Calculated properties

crystal  symmetry  case  functional  remark  result  expt.
NiHf  P31m, #157  -  MACE-MPA-0 (machine-learned potential)  -  formation energy per atom -0.4 eV atom⁻¹  NiHf (Cmcm): formation enthalpy -96.7 kJ/mol (by direct synthesis calorimetry)
ZrCo5  F-43m, #216  -  LDA  -  electronic density of states near the Fermi level (within about 0.2 eV) 1.416 states/eV per atom; spin polarization P close to the Fermi level -65.05 %; Voigt–Reuss–Hill shear modulus 87.19 GPa; E_VRH 231.8 GPa; C11 327.1 GPa; C12 176.0 GPa  -
GaB3N4  Imm2, #44  -  r2SCAN+D3(BJ)  -  V/N 10 A^3/atom  -
Co2InGe  Fm-3m, #225  -  r2SCAN+SOC  -  electronic density of states near the Fermi level (within about 0.2 eV) 0.379 states/eV per atom; highest spin magnetic moment among all atomic sites 0.936 μB; maximum absolute site-resolved orbital moment m_orb 0.035 μB  -
CoPdNi2Si4  Pm  +1.5% biaxial strain in the (001) plane  r²SCAN  -  length of lattice vector a 5.371 Å; cell length b 3.308 Å; lattice constant c 5.727 Å; mass density 6.448 g cm⁻³; mean nearest-neighbor separation 2.295 Å; minimum first-shell distance around Si 2.238 Å  -
BaCu2O2  I41/amd  +3% biaxial strain in the (001) plane, other dimensions held  GGA-PBEsol  doubtful  average in-plane stress (σ_xx + σ_yy)/2 (tensile > 0) 3.953 GPa  -
LiAuZn2Ge  I4mm  -  GGA-PBEsol  -  lowest ω_opt(Γ) (< 0 if imaginary) 77.78 cm-1  -
Hf3TiSe5Te3  P3m1  +1.6% uniaxial strain along [1-100]  r2SCAN+D3(BJ)  -  V/N 26 A^3/atom  -
Ti2NbMn3  P4/mmm, #123  uniaxial [001] strain of -0.75%  GGA-PBEsol  -  V/N 13 A^3/atom  -
Ru3RhCo6  P3m1, #156  uniaxial [1-100] strain of +3%  GGA-PBEsol  doubtful  net magnetic moment μ 0.8 μB/atom  -
S  P21/c, #14  uniaxial [001] strain of -2.4%  HSE06+D3  -  V/N 28 A^3/atom  unstrained S (Fddd): volume 25.32 Å³/atom (diffraction)
Yb2PdPtSb2  P-4m2  -  SevenNet-l3i5 (machine-learned potential)  -  formation energy per atom -0.9 eV atom⁻¹  -
PbZn6S7  R3m, #160  in the CdZn6S7 lattice  GGA-PBEsol  -  direction-averaged hole mass m_h (harmonic mean) 0.734 mₑ  -
YRh2B2C  I4/mmm, #139  P = 5 GPa  GGA-PBEsol  -  electronic density of states near the Fermi level (within about 0.2 eV) 0.333 states/eV per atom  -
In2Ga2AlSb5  C2221, #20  (001)-plane biaxial strain: +1%  PET-OMat-S (machine-learned potential)  -  V/N 33 A^3/atom  -
CrFePt2  Pmma, #51  -  GGA-PBEsol  doubtful  electronic density of states near the Fermi level (within about 0.4 eV) 1.003 states/eV per atom; spin polarization P close to the Fermi level -9.55 %; highest spin magnetic moment among all atomic sites 2.564 μB; ΔE vs. Pmm2 order -16.35 meV/atom  -
NaSbS2  C2/m, #12  -  r²SCAN  -  V/N 23 A^3/atom  NaSbS2 (P-1): volume 23.95 Å³/atom (diffraction)
YGeTaO6  P-31m  -  SevenNet-l3i5 (machine-learned potential)  -  V/N 13 A^3/atom  -
Al7As4Sb3  R3  +1.6% uniaxial strain along [0001]  GGA-PBEsol  -  V/N 26 A^3/atom  -
K2S3  Cmc21, #36  uniaxial [100] strain of +1.6%  GW (G₀W₀@r2SCAN)  -  theoretical energy gap 3.2 eV  -
ZrNi2Si2  I4/mmm  +6.75% shear strain between [100] and [001]  r²SCAN  -  mean nearest-neighbor separation 2.344 Å; minimum first-shell distance around Si 2.221 Å; distance from Si to its farthest first-shell neighbor 2.329 Å  -
VPO5  P4/nmm, #129  -  r2SCAN+D3(BJ)  -  V/N 11 A^3/atom  VPO5 (Pnma): volume 11.87 Å³/atom (diffraction)
wurtzite ZnO  P63mc, #186  (10-10)-plane biaxial strain: +1.2%  HSE  -  V/N 12 A^3/atom  unstrained ZnO (P63mc): volume 11.90 Å³/atom (298 K, diffraction)
NaAuF4  P4/mmm, #123  -  LDA  -  lowest ω_opt(Γ) (< 0 if imaginary) -111.3 cm-1  -
Pt3Pd4  R3  -  r²SCAN  -  C33 312.0 GPa; C44 46.82 GPa; ν_VRH 0.394; longitudinal sound velocity v_l (polycrystalline) 4.262 km/s; transverse acoustic velocity v_T in polycrystalline form 1.783 km/s; Θ_D (elastic) 243.2 K  -
CuCdF5  C2/m, #12  -  r²SCAN  doubtful: it includes the strain energy of another functional's geometry  formation energy per atom -2.0 eV atom⁻¹  -
In4Ga3P5Bi2  R3m  -  PET-OMat-S (machine-learned potential)  -  formation energy per atom 0.0 eV atom⁻¹  -
MnFe2Pb3  Cmmm, #65  -  r²SCAN  -  formation energy per atom 0.2 eV atom⁻¹  -
WFeIr2  P4/mmm  on the lattice of NbFeIr2  GGA-PBEsol  -  electronic density of states near the Fermi level (within about 0.2 eV) 0.671 states/eV per atom; mean Fermi speed 3.916 10⁵ m/s; Voigt–Reuss–Hill shear modulus 198.4 GPa; E_VRH 489.0 GPa; C11 485.1 GPa; C12 190.3 GPa  -
Nb5Ni  Cmmm, #65  uniaxial [001] strain of +1%  MACE-MPA-0 (machine-learned potential)  -  V/N 17 A^3/atom  unstrained Nb5Ni (Fd-3m): volume 16.44 Å³/atom (diffraction)
CdMgSeTe  Pmn21, #31  in the HgMgSeTe lattice  LC-ωPBE  -  theoretical energy gap 6.6 eV  -
MoTe2  -  sheet, under an in-plane biaxial strain of +0.8%  mBEEF  -  electronic density of states near the Fermi level (within about 0.2 eV) 0.148 states/eV per atom  -